DFT results

Within MACE-MPA-0 (machine-learned potential), V_O× in Sn₂OF₂ [C2/m, monoclinic] (30-atom cell, from the pure elements) (remark: doubtful: it includes the strain energy of another functional's geometry) is found to have a defect formation energy of 4.0 eV. V_Se× (site 1 of 3) in ordered HfSe₁.₅Te₀.₅ [C2/m, monoclinic] (24-atom cell, from the pure elements) was studied in MACE-MPA-0 (machine-learned potential) (remark: doubtful: it includes the strain energy of another functional's geometry), where its defect formation energy equals 3.1 eV. Within DFT (PBEsol), the (100) facet of Mg-Zr compound Mg₄Zr₅ [I4/mmm, tetragonal] (9.4 Å film) is found to have an electronic density of states near the Fermi level (within about 0.2 eV) of 1.204 states/eV per atom. Within SevenNet-0 (machine-learned potential), the (001) facet of CaScSb (calcium scandium antimonide) [I4/mmm, tetragonal] (16.0 Å film) is found to have a surface energy per unit area of 0.2 J/m2. Within DFT (r2SCAN), the (100) facet of Rh-Co compound RhCo₂ [P4/nmm, tetragonal] (10.3 Å film) is found to have a WF of 4.4 eV. Within DFT (PBEsol), Cs₂SnZn₂Te₄ (cesium tin zinc telluride) [C2/m, monoclinic] is found to have a polycrystalline shear wave velocity of 1.579 km/s and an elastic Debye temperature θD of 160.2 K. A (100) surface slab of La₂NBi (about 7 Å thick, with In for the outermost La) was studied in hybrid DFT (HSE06), where its WF equals 3.6 eV. Ti₃Nb₂C₄ (titanium niobium carbide) [C2/m, monoclinic] was studied in N12, where its electronic density of states near the Fermi level (within about 0.2 eV) equals 0.369 states/eV per atom. Within DFT (PBEsol), the (010) facet of BaAuSbSe₃ [P2₁/m, monoclinic] (4.1 Å film) is found to have a surface energy per unit area of 0.3 J/m2. Within PET-OMat-S (machine-learned potential), the Zr-Ni-Au compound Zr₂Ni₂Au [P4/mbm, tetragonal] is found to have a single-crystal elastic constant C44 of 63.65 GPa, an isotropic Poisson ratio (VRH) of 0.334, a vL (polycrystal) of 4.692 km/s, a polycrystalline shear wave velocity of 2.342 km/s and an elastic Debye temperature θD of 307.1 K. Va_Ni× in V-Ni-Ga compound VNiGa [I4mm, tetragonal] (27-atom cell) was studied in r2SCAN+rVV10, where its electronic density of states near the Fermi level (within about 0.4 eV) equals 0.706 states/eV per atom. Within MS-B86bl, the (110) facet of InSn₂Se₄ (indium tin selenide) [I-42d, tetragonal] (7.0 Å film) (remark: doubtful: it includes the strain energy of another functional's geometry) is found to have a surface energy per unit area of 0.2 J/m2. the Ni-Cu-Ga compound Ni₃Cu₂Ga [Cmmm, orthorhombic] was studied in DFT (PBEsol), where its electronic density of states near the Fermi level (within about 0.4 eV) equals 0.713 states/eV per atom. the Sc-Ta-Cr compound ScTaCr₄ [F-43m, cubic] was studied in DFT (PBEsol), where its isotropic Poisson ratio (VRH) equals 0.337. The (010) facet of ordered In₀.₈Al₀.₂P₀.₄As₀.₆ [Cm, monoclinic] (8.4 Å film) was studied in hybrid DFT (HSE06), where its conduction band minimum below the vacuum level equals 3.7 eV. Within r2SCAN+rVV10, the (110) facet of V-Co-Ni compound V₃CoNi₂ [P4/mmm, tetragonal] (3.5 Å film) is found to have a WF of 4.4 eV. Within DFT (r2SCAN), the (010) facet of SrPt₂As₂ (strontium platinum arsenide) [P2₁/c, monoclinic] (8.9 Å film) is found to have a surface energy per unit area of 0.7 J/m2. Within hybrid DFT (HSE06), the Eu-Zn-Cu-Ga compound Eu₄Zn₇CuGa₈ [I-42m, tetragonal] (remark: not the ground state) is found to have a spin polarization near the Fermi level of 5.79 % and a max. atomic spin moment ms of 6.927 Bohr magnetons. Within DFT (r2SCAN), the (100) facet of Zr₂Ge (zirconium germanide) [I4/mmm, tetragonal] (7.8 Å film) is found to have a mean distance to the closest neighbouring atom of 2.794 Å, a separation of the film's two opposite outermost atomic planes of 6.471 Å and a minimum interatomic distance of 2.720 Å. Within TM, the Zr-Ir-Bi compound Zr₆IrBi₂ [P-62m, hexagonal] is found to have an electronic density of states near the Fermi level (within about 0.4 eV) of 0.797 states/eV per atom. Within DFT (r2SCAN), the Tb-Hg compound TbHg [Pm-3m, cubic] is found to have a mean atomic volume of 26 Å³/atom. When TbHg (Pm-3m) is measured, the volume is 24.88 Å³/atom (diffraction). Ga_Tl in Tl₂Pt₂O₇ (thallium platinum oxide) [Fd-3m, cubic] (1 in 8) was studied in TM (remark: doubtful: it includes the strain energy of another functional's geometry), where its energy of substitution equals -1.7 eV. Within DFT (r2SCAN), the Mg-Ni-Pd-Ga compound Mg₃Ni₂PdGa₃ [P-6, hexagonal] is found to have a formation energy from the elements of -0.4 eV per atom. Within DFT (PBEsol), Mg2RhSi [P63/mmc] is found to have an electronic density of states near the Fermi level (within about 0.2 eV) of 0.226 states/eV per atom, a Hill-averaged shear modulus GH of 67.59 GPa, an E_Hill of 165.8 GPa, a single-crystal elastic constant C11 of 236.6 GPa, a single-crystal elastic constant C12 of 98.40 GPa and a single-crystal elastic constant C13 of 43.83 GPa. Within HSE06+D3(BJ), a two-dimensional (2D) nanosheet of TaSiTe [P4/nmm, tetragonal] (1 layer) is found to have an electronic density of states near the Fermi level (within about 0.2 eV) of 0.338 states/eV per atom. Within DFT (PBEsol), Ni_Sn (10-fold site) in Pt-Sn compound Pt₂Sn₃ [P6₃/mmc, hexagonal] (16.7% Ni) is found to have an electronic density of states near the Fermi level (within about 0.4 eV) of 0.574 states/eV per atom, a spin polarization near the Fermi level of -15.28 %, a cell spin magnetic moment of 0.611 Bohr magnetons and a max. atomic spin moment ms of 0.425 Bohr magnetons. Within DFT-LDA, the (110) facet of Ta-W compound Ta₅W [P4/mmm, tetragonal] (9.2 Å film) (remark: doubtful: it includes the strain energy of another functional's geometry) is found to have a surface energy per unit area of 3.0 J/m2. A neutral Hf-on-Nb antisite in HfTa2NbN4 [P3m1] (32-atom cell, from the pure elements) was studied in MS-PBEl (remark: doubtful: it includes the strain energy of another functional's geometry), where its defect formation energy equals -1.3 eV. In substituting for Ge in Sr3Ga3Ge2TaO14 [P321] (1 in 4) was studied in TM, where its calculated maximum bandgap in the neighbourhood of the Fermi energy equals 3.382 eV and its calculated energy of the lowest unoccupied state relative to the highest occupied state equals 0.000 eV. Sc substituting for Ge in ZrGeO4 [I41/a] (1 in 8) was studied in hybrid DFT (HSE06), where its cell spin magnetic moment equals 1 Bohr magnetons. Within r2SCAN+D3(BJ)-ATM, V_F× in Cs₂HfF₄Cl₂ [C2/m, monoclinic] (36-atom cell) is found to have a cell spin magnetic moment of 1 Bohr magnetons. Within AM05, MgCu₂SnSe₄ (magnesium copper tin selenide) [P-42m, tetragonal] (remark: doubtful: the average over energy may be far from the value at the Fermi level itself, and can even change the other way) is found to have an electronic density of states near the Fermi level (within about 0.4 eV) of 0.249 states/eV per atom.